Simulation summary

Crystal; Symmetry; Case; Method; Remark; Result; experiment
BiSb; R3m, no. 160; -; GGA-PBEsol; -; "a 4.437 Å; cell length c 11.32 Å; ρ_calc 8.535 g/cm^3; mean distance to the closest neighbouring atom 3.007 Å; minimum pair distance r_min around Bi sites 3.007 Å"; BiSb (R-3m): density = 8.392 g/cm³ (284.15 K, specific gravity of Bi-Sb alloy)
Ge4HfSnO8; P2/m, no. 10; -; MACE-MPA-0 (machine-learned potential); "doubtful: it relaxed to a cell whose proportions differ from the given one's by over 8%; without LO-TO splitting"; maximum zone-center phonon frequency (no LO-TO splitting) 648 cm^-1; -
ordered In0.5Ga0.5Se; P-6m2, no. 187; -0.8% biaxial strain parallel to (0001); PBEsol+D3(BJ); -; me* 0.10 m_0; -
Mo3Te; Fm-3m; -; LDA; -; mean atomic volume 16 Å³ per atom; -
Ga2TlAs3; I-4m2, no. 119; -; GGA-PBE; -; "ρ_calc 5.979 g/cm^3; mean distance to the closest neighbouring atom 2.545 Å; a 4.187 Å; cell length c 18.02 Å; average distance from the As site to its 4 nearest neighbors 2.579 Å"; -
L12 Fe3Ge; -; -; GGA-PBEsol; -; "ρ_calc 8.663 g/cm^3; mean distance to the closest neighbouring atom 2.534 Å; a 3.584 Å; average distance from the Ge site to its 12 nearest neighbors 2.534 Å"; a = 3.66 Å (cubic L1_2 (ε1))
BN; P-6m2, no. 187; -; LDA; -; mean atomic volume 9 Å³ per atom; BN (F-43m): volume = 5.91 Å³/atom (diffraction)
Zn4GeSiO8; I-4, no. 82; +2% strain along the [110] axis, no transverse cell relaxation; GGA-PBE; -; me* 0.28 m_0; -
Cd3SSeTe; P3m1, no. 156; -; r²SCAN; -; "VRH shear modulus G 15.16 GPa; E_Hill 41.22 GPa; elastic constant C11 70.44 GPa; elastic constant C12 40.74 GPa; elastic constant C13 34.27 GPa"; -
Co4RuSi10; Immm, no. 71; -0.75% biaxial strain parallel to (001); GGA-PBE; -; calculated energy gap 0.0 eV; -
BiLiCl4; -; 2D sheet; GGA-PBEsol; -; hole effective mass mh* harmonically averaged over directions 1.134 m_0; -
NbSiC2; P3m1, no. 156; -2.4% biaxial strain parallel to (0001); GGA-PBEsol; -; near-Fermi-level density of states (DOS, window half-width ≈ 0.2 eV) 0.288 states/eV per atom; -
ordered AlSe0.5S0.5; -; 2D sheet; PBEsol+D3(BJ); doubtful; me* 0.52 m_0; -
ScLaB2O6; R-3, no. 148; uniaxial strain ε = +1.5% along [11-20]; r²SCAN; -; "cell length c 16.41 Å; ρ_calc 4.215 g/cm^3; mean distance to the closest neighbouring atom 1.561 Å; distance from scandium to the closest atom in its first coordination shell 2.106 Å; largest Sc–ligand distance in the first coordination shell 2.125 Å; mean strain normal to the load axis -0.594 %"; -
Sn5O6; P21/c; -2% uniaxial strain along [001]; PBE+D3(BJ); -; "a 13.48 Å; cell length b 4.950 Å; cell length c 5.746 Å; ρ_calc 5.978 g/cm^3; mean distance to the closest neighbouring atom 2.089 Å; distance from tin to the closest atom in its first coordination shell 2.080 Å"; -
HgTe; P3_221, no. 154; -; GGA-PBEsol; -; calculated energy gap 0.4 eV; HgTe (F-43m): band gap = 0.0 eV (300 K)
alpha-GaAsO4; -; -; GGA-PBE; -; "a 5.115 Å; cell length c 11.66 Å; ρ_calc 3.936 g/cm^3; mean distance to the closest neighbouring atom 1.740 Å; distance from oxygen to the closest atom in its first coordination shell 1.716 Å; largest O–ligand distance in the first coordination shell 1.861 Å"; a = 4.986, c = 11.375 Å (173 K, diffraction), density = 4.2 g/cm³ (hexagonal)
Ir4GeSi; R-3m; -; r²SCAN; -; mean atomic volume 15 Å³ per atom; -
half-Heusler CuMgSb; -; +0.75% biaxial strain parallel to (001); AM05; without LO-TO splitting; maximum zone-center phonon frequency (no LO-TO splitting) 222 cm^-1; -
chalcopyrite SnZnAs2; I-42d, no. 122; -; PBE+D3; -; mean atomic volume 25 Å³ per atom; volume = 25.04 Å³/atom (diffraction)
Fe2CaPAs; I4mm, no. 107; -; PW91; -; near-Fermi-level density of states (DOS, window half-width ≈ 0.2 eV) 0.448 states/eV per atom; -
TiW3S2Se6; P3m1, no. 156; -; optB88-vdW; -; near-Fermi-level density of states (DOS, window half-width ≈ 0.4 eV) 0.162 states/eV per atom; -
SnSi5C6; P3m1, no. 156; -; GFN1-xTB (tight binding); without LO-TO splitting; maximum zone-center phonon frequency (no LO-TO splitting) 866 cm^-1; -
GaInPSb; Pmm2, no. 25; -; GGA-PBEsol; -; mean atomic volume 27 Å³ per atom; -
AgPd2Ti; Fm-3m, no. 225; -; optB88-vdW; -; calculated energy gap 0.0 eV; -
SiGe; Pmma; -1% biaxial strain in the (010) plane; GFN1-xTB (tight binding); -; "elastic strain energy 2.158 meV/atom; average of the two in-plane principal stresses (tension taken as positive) -1.485 GPa"; -
ordered SnS1.5Te0.5; P3m1, no. 156; -; GGA-PBE; -; near-Fermi-level density of states (DOS, window half-width ≈ 0.2 eV) 0.370 states/eV per atom; -
Ga4I7; R-3m, no. 166; -; LDA; -; hole effective mass mh* harmonically averaged over directions 1.166 m_0; -
Sc2Ge2Se5; P-3m1, no. 164; -; r²SCAN; doubtful: it includes the strain energy of another functional's geometry; formation energy -1.1 eV atom⁻¹; -
Hf2ZrSnSe8; I-42m; -; r²SCAN; -; me* 0.61 m_0; -
SiC; P3m1, no. 156; +3% strain along the [0001] axis, no transverse cell relaxation; r²SCAN; -; hole effective mass mh* harmonically averaged over directions 0.558 m_0; unstrained SiC (6H, P63mc): hole mass = 1 m_e
CsCl-type PdMn; -; -; PW91; -; "near-Fermi-level density of states (DOS, window half-width ≈ 0.4 eV) 0.594 states/eV per atom; largest local spin magnetic moment μ_spin 3.844 Bohr magnetons"; PdMn (CuAuI type, P4/mmm): ordered moment = 4.4 μB (for Mn, 298 K, neutron diffraction)